Calculated properties

Within DFT-PBEsol, sodium cadmium tin selenide (Na$_{2}$CdSnSe$_{4}$) [I$\bar{4}$2m, tetragonal] (lattice parameters set to Na$_{2}$CdSnTe$_{4}$ values) is found to have a computed E$_{g}$ of 1.15 eV.

MgZnSeTe [Pmm2, orthorhombic] (biaxial ε$_{∥}$ = +0.5%, (001) plane) was studied in PBEsol+U, where its computed E$_{g}$ equals 1.30 eV.

rubidium copper tantalum nitride (RbCuTaN$_{2}$) [P$\bar{4}$m2, tetragonal] was studied in MACE-MPA-0 (machine-learned potential) (remark: without LO-TO splitting), where its highest phonon wavenumber at q = 0 (without LO–TO splitting) equals 388 1/cm.

Within DFT (LDA), MgSiO3 [Pbcn] (-4.5% biaxial strain in the (010) plane) is found to have a hole effective mass (harmonic mean over directions) of 2.362 m_0, an elastic strain energy of 33.15 meV per atom and a mean in-plane stress (negative in compression) of -11.36 GPa.

Experimentally, SiO2 (phase not stated) has a band gap of 9.0 eV (300 K). Within DFT-PBE, fluorite-type silicon(IV) oxide is found to have a computed E$_{g}$ of 1.65 eV.

Within DFT-r2SCAN, copper nickel rhodium fluoride (CuNiRh$_{2}$F$_{12}$) [P$\bar{1}$, triclinic] is found to have a max. atomic spin moment m$_{s}$ of 1.799 Bohr magnetons.

Within HSE06@PBE, zinc metasilicate [R32, rhombohedral] (biaxial ε$_{∥}$ = +2%, (0001) plane) is found to have a computed direct band gap of 5.039 eV.

Ti$_{3}$W$_{3}$SiGe$_{2}$ [P$\bar{6}$2m, hexagonal] was studied in DFT-PBEsol, where its electronic DOS g(E$_{F}$) equals 0.862 states/eV per atom.

SnGeSi$_{4}$O$_{12}$ [C2, monoclinic] (biaxial ε$_{∥}$ = -2.4%, (001) plane) was studied in rigid-ion Morse (force field), where its elastic strain energy equals 3.661 meV per atom and its mean in-plane stress (negative in compression) equals -1.741 GPa.

Within DFT-PBE, Zn$_{3}$HgS$_{3}$Se [Pm, monoclinic] is found to have an average electron effective mass of 0.12 m_0.

Measurements on AlN (hexagonal, P63mc) find a formation enthalpy of -1.651 eV/atom. AlN [P-6m2] (started as P-6m2) was studied in rVV10, where its E$_{form}$ equals -1.10 eV/atom.

Within DFT-PBEsol, tantalum tungsten rhenium phosphide (TaWRe$_{2}$P$_{4}$) [Amm2, orthorhombic] is found to have an E$_{form}$ of -0.47 eV/atom.

Experimentally, SnO (tetragonal, P4/nmm) has a density of 6.446 g/cm³ (273 K). tin(II) oxide [Pmn2$_{1}$, orthorhombic] was studied in rVV10, where its mass density equals 5.674 g cm⁻³, its mean nearest-neighbour (NN) spacing equals 2.167 angstrom, its cell length a equals 3.410 angstrom, its lattice parameter b equals 5.888 angstrom, its length of lattice vector c equals 3.928 angstrom and its minimum Sn–neighbor distance d$_{min}$ equals 2.167 angstrom.

Li3Ga3NbO8 [R-3m] was studied in DFT-r2SCAN (remark: doubtful: it includes the strain energy of another functional's geometry), where its E$_{form}$ equals -2.12 eV/atom.

copper indium chloride (CuInCl$_{4}$) [P2/m, monoclinic] was studied in PBE+D3(BJ), where its mean atomic volume equals 23.0 Å³/atom.

MgZn7O8 [R3m] (-1.5% biaxial strain in the (10-10) plane) was studied in DFT-PBE, where its hole effective mass (harmonic mean over directions) equals 0.512 m_0, its elastic strain energy equals 3.372 meV per atom and its mean in-plane stress (negative in compression) equals -2.748 GPa.

NbMoAl$_{6}$ intermetallic [Cmmm, orthorhombic] was studied in MACE-MPA-0 (machine-learned potential), where its B$_{0}$ equals 152 GPa.

Within DFT-PBE, tantalum niobium oxide (TaNbO$_{5}$) [Pmm2, orthorhombic] (biaxial ε$_{∥}$ = +1%, (100) plane) is found to have a maximum first-shell bond length around niobium of 2.254 angstrom and a (100) out-of-plane strain of -0.726 %.

Within SevenNet-l3i5 (machine-learned potential), PbSi$_{3}$C$_{3}$Sn [P3m1, trigonal] (remark: doubtful: it includes the strain energy of another functional's geometry) is found to have an E$_{form}$ of 0.02 eV/atom.

Li$_{2}$PbIn intermetallic [P4/mmm, tetragonal] was studied in DFT-PBE (remark: without LO-TO splitting), where its highest phonon wavenumber at q = 0 (without LO–TO splitting) equals 280 1/cm.

In experiments on CdS (hexagonal, P63mc) at ambient pressure, the density is 4.82 g/cm³ (298 K). In experiments on CdS (wurtzite, P63mc) at ambient pressure, a = 4.14, c = 6.71 Å (300 K). Within DFT-PBE, wurtzite cadmium monosulfide (3 GPa) is found to have a cell length a of 4.130 angstrom, a length of lattice vector c of 6.726 angstrom, a mass density of 4.828 g cm⁻³, a mean nearest-neighbour (NN) spacing of 2.526 angstrom and a minimum Cd–neighbor distance d$_{min}$ of 2.526 angstrom.

WMoO6 [C2/m] was studied in MACE-MPA-0 (machine-learned potential) (remark: doubtful), where its B$_{0}$ equals 198 GPa.

When CoPt (P4/mmm) is measured, the net moment is 1.2 μB/atom. fct CoPt was studied in DFT-PBEsol, where its net spin moment equals 1.11 μB per atom.

Within DFT-PBEsol, iron indium phosphide (Fe$_{2}$InP) [P2$_{1}$, monoclinic] (biaxial ε$_{∥}$ = -1.6%, (100) plane) is found to have a mean atomic volume of 13.3 Å³/atom.

Within SevenNet-0 (machine-learned potential), Li2RbBiI6 [Fm-3m] is found to have an E$_{form}$ of -0.76 eV/atom.

Within DFT-PBE, SnSiC$_{2}$ [P6$_{3}$mc, hexagonal] (biaxial ε$_{∥}$ = -2.4%, (0001) plane) is found to have a lowest optical-branch frequency at the BZ center (negative for an imaginary mode) of 81.65 1/cm.

cadmium mercury beryllium sulfide (CdHgBe$_{2}$S$_{4}$) [P3m1, trigonal] was studied in DFT-r2SCAN, where its computed direct band gap equals 1.543 eV.

Within DFT-PBE, indium gallium aluminum nitride (In$_{2}$GaAlN$_{4}$) [P3m1, trigonal] (P3m1-ordered, unlike-pair fraction 20%) is found to have a computed E$_{g}$ of 0.49 eV.

Within LAK, B$_{2}$CTe [P3m1, trigonal] is found to have a computed E$_{g}$ of 0.00 eV.

platinum nickel silicide (PtNiSi$_{2}$) [Pmc2$_{1}$, orthorhombic] was studied in DFT-PBE, where its mean atomic volume equals 13.8 Å³/atom.

titanium monosilicide [Cmmm, orthorhombic] (7.5 GPa) was studied in PET-OMat-S (machine-learned potential), where its lowest optical-branch frequency at the BZ center (negative for an imaginary mode) equals 186.6 1/cm.

zirconium titanium iron hydride (ZrTiFe$_{2}$H$_{2}$) [Amm2, orthorhombic] was studied in DFT-PBEsol (remark: doubtful: it includes the strain energy of another functional's geometry), where its E$_{form}$ equals -0.23 eV/atom.